Computed values

ordered TiSi0.5Ge0.5 [P-6m2], under biaxial strain of -1.6% in the (0001) plane by r2SCAN -> volume per atom 17.2 A^3/atom
ordered Sc0.8Al0.2N [C2/m], under biaxial strain of -1.5% in the (010) plane by PBE -> volume per atom 10.7 A^3/atom
D022 Al3Nb, under biaxial strain of +1.5% in the (001) plane by MS2 -> volume per atom 16.2 A^3/atom
InBi3S3Se3 [R3m], under biaxial strain of +1% in the (001) plane by PBE+D3(BJ) -> volume per atom 26.2 A^3/atom
CuO [P42/mmc] by PBEsol -> volume per atom 10.7 A^3/atom; vs experiment: CuO (C2/c): volume 10.13 Å³/atom (diffraction)
Au [Fm-3m] by r2SCAN -> volume per atom 17.6 A^3/atom; vs experiment: volume 16.96 Å³/atom (diffraction)
ordered ZnTe0.5Se0.5 [P-4m2], under biaxial strain of +1% in the (100) plane by PET-MAD-S 1.6 (machine-learned potential) -> volume per atom 25.9 A^3/atom
marcasite-type OsP2, -0.8% strain applied along the [010] axis by PBE -> volume per atom 14.9 A^3/atom; vs experiment: unstrained OsP2 (Pnnm): volume 14.64 Å³/atom (diffraction)